DFT results

At the DFT (PBE) level, the Ir-Co compound IrCo₂ [P3m1] (+0.5% uniaxial strain along [1-100]) shows a volume of 12.4 Å³/atom.

According to DFT (PBEsol), PbSi7C4Ge4 [P3m1] has a volume of 15.5 Å³/atom.

According to MACE-MPA-0 (machine-learned potential), SnGeSi₂O₈ [Cmm2] has a volume of 9.5 Å³/atom.

At the SevenNet-0+D3(BJ) (machine-learned potential) level, ilmenite-type MgSnO3 [R-3] shows a volume of 11.5 Å³/atom.

According to DFT (PBEsol), GaAlO3 [I4/mcm] has a volume of 9.4 Å³/atom.

At the DFT (PBE) level, Sc₂InAlN₄ (scandium indium aluminum nitride) [C2/m] shows a volume of 11.2 Å³/atom.

As measured, unstrained ScAlO3 (Pnma) has a volume of 9.30 Å³/atom (283 K, diffraction). According to SevenNet-l3i5 (machine-learned potential), scandium aluminate [Cm] (-1.6% uniaxial strain along [100]) has a volume of 11.0 Å³/atom.

At the DFT (PBEsol) level, NiAu2In3 [P3m1] shows a volume of 20.2 Å³/atom.